First-principles data

Compound  Symmetry  Case  Theory  Remark  Result  experiment
MnCo₂Pd₅  Pm  -  PBEsol  -  density 10.81 g/cm³; mean distance to the nearest neighbour 2.576 Å; lattice constant a 5.418 Å; lattice constant b 2.707 Å; lattice constant c 7.386 Å; β of the conventional cell 90.19 °  -
cubic perovskite BaTiO₃  -  +1.2% biaxial strain parallel to (001)  r2SCAN  -  mean electron effective mass 0.66 m_e  unstrained BaTiO3 (P4mm): electron mass = 6.5 m_e
Sr2Pd2In  C2/c  +1.6% uniaxial strain along [001]  r2SCAN  -  lattice constant a 10.40 Å; lattice constant b 6.022 Å; lattice constant c 8.491 Å; density 6.472 g/cm³; mean distance to the nearest neighbour 2.941 Å; shortest distance from Sr to its first shell of neighbours 3.194 Å  Sr2Pd2In (C2/c): a = 10.487, b = 6.035, c = 8.306 Å (Crystal structure determination, on the paper's own axes)
ordered Ge₀.₅Si₀.₅O₂  Cmmm  ε_biax = +3% in the (001) plane, all other strains zero  PBE0@PBE  -  calculated smallest direct gap 5.121 eV  -
zinc-blende AlP  F4̄3m  at the lattice parameters of GaP  PBEsol  -  Poisson's ratio (Hill average) 0.291; longitudinal speed of sound in a polycrystal 8.035 km/s; transverse speed of sound in a polycrystal 4.365 km/s; elastic Debye temperature 533.3 K  unstrained AlP (F-43m): Debye temperature = 687 K (300 K)
CrPS₄  -  2D slab, under an in-plane biaxial strain of +1%  HSE06  -  calculated band gap 2.18 eV  -
ordered GeS₀.₂₅Te₀.₇₅  Pm  +2.25% biaxial strain parallel to (001)  GW (G0W0 from PBE)  -  calculated band gap 0.50 eV  -
In6P2As3Sb  Cm  -  GFN1-xTB (tight binding)  -  lowest optical phonon at the zone centre (negative if imaginary) -28.06 cm⁻¹  -
SnSb₂Se₂Te₂  R3̄m  +0.8% biaxial strain parallel to (0001)  r2SCAN  -  volume 28.8 Å³/atom  -
La₄O₃S₃  P2/m  at p = 4.5 GPa  PET-MAD-S 1.6 (machine-learned potential)  -  volume 20.5 Å³/atom  -
ordered Cd₀.₆Hg₀.₄Se  I4̄m2  -  LDA  -  volume 27.8 Å³/atom  -
FeSbAs  Pmn2₁  -  PET-OMAD-S (machine-learned potential)  without LO-TO splitting  highest zone-center phonon frequency 309 cm-1  -
rhombohedral GeSe  -  -  LDA  -  volume 21.2 Å³/atom  GeSe (Pnma): volume = 22.57 Å³/atom (diffraction)
ZrFe6Ge6  P6/mmm  -1.2% biaxial strain in the (11-20) plane  r2SCAN  -  strain normal to the (11-20) plane 0.598 %  -
Ti₄Cu₅Ni  P4/mmm  -  LDA  doubtful: it includes the strain energy of another functional's geometry  formation energy 0.02 eV/atom  -
CaTaSbO₆  F4̄3m  -  SevenNet-0+D3(BJ) (machine-learned potential)  -  volume 13.5 Å³/atom  -
ordered Hf₀.₅Ti₀.₅O₂  Pmmm  under uniaxial strain of -1.5% in the [010] direction  PET-OMat-S (machine-learned potential)  -  energy relative to the unstrained cell 3.256 meV/atom; uniaxial stress, positive in tension -5.986 GPa  -
SrBiSbO₆  P312  at p = 10 GPa  PBEsol  -  volume 13.8 Å³/atom  -
Ni2GeSi  P21  -2.4% biaxial strain in the (001) plane  MACE-MPA-0 (machine-learned potential)  -  volume 12.0 Å³/atom  -
K₂SnGeCl₆  Pm  -1.5% biaxial strain parallel to (100)  PBEsol  -  volume 28.8 Å³/atom  -
Nb₃ReS₄Se₄  P3m1  -2% biaxial strain parallel to (0001)  r²SCAN+D3(BJ)  -  lattice constant a 3.307 Å; lattice constant c 24.83 Å; density 6.421 g/cm³; mean distance to the nearest neighbour 2.474 Å; shortest distance from Se to its first shell of neighbours 2.511 Å; longest distance from Se to its first shell of neighbours 2.582 Å  -
Sn₂NTe  Pmm2  -  PBE  -  density 6.600 g/cm³; mean distance to the nearest neighbour 2.582 Å; lattice constant a 3.140 Å; lattice constant b 3.246 Å; lattice constant c 9.355 Å; mean distance from the Sn site to its first shell of neighbours 2.457 Å  -
Ni₃Pd₃Sb₂  I4̄m2  -  MACE-MPA-0 (machine-learned potential)  -  elastic constant C44 60.16 GPa  -
Ba₂ZnSeO₆  Fm3̄m  -  PBE  doubtful  shear modulus (Hill average) 37.39 GPa; Young's modulus (Hill average) 101.2 GPa; elastic constant C11 126.8 GPa; elastic constant C12 109.4 GPa; elastic constant C44 87.15 GPa; Poisson's ratio (Hill average) 0.353  -
KPb₂PF₂  P6̄m2  at p = 2 GPa  PBEsol  -  volume 21.1 Å³/atom  -
Sr₂ZnTeO₆  C2/m  -0.75% biaxial strain parallel to (001)  PBEsol  -  longest distance from Sr to its first shell of neighbours 2.608 Å; strain normal to the (001) plane 0.592 %  -
Ge₂Si₃C₃Sn₂  R3m  +0.8% biaxial strain parallel to (0001)  MACE-MPA-0 (machine-learned potential)  -  energy relative to the unstrained cell 1.259 meV/atom; mean in-plane stress, positive in tension 1.441 GPa  -
KLaRu₂O₆  P4/mmm  -  HSEsol  -  calculated band gap 0.00 eV  -
Si₂CGe  Cm  ε_biax = +2% in the (010) plane, all other strains zero  CHGNet 0.3.0 (machine-learned potential)  doubtful: it relaxed to a cell whose proportions differ from the given one's by over 8%  energy relative to the unstrained cell 11.27 meV/atom; mean in-plane stress, positive in tension 5.594 GPa  -
In2Ga3As5  I-4m2  +1.5% uniaxial strain along [110]  MACE-MPA-0 (machine-learned potential)  -  volume 26.2 Å³/atom  -
RbPbI2Br  Pmmm  started as P21/m  PBEsol  doubtful  energy relative to the Pmmm structure -0.08 meV/atom  -
GaAl2B2N5  R3m  -3.6% uniaxial strain along [0001], other dimensions held  PBE  -  static dielectric constant 10.9  -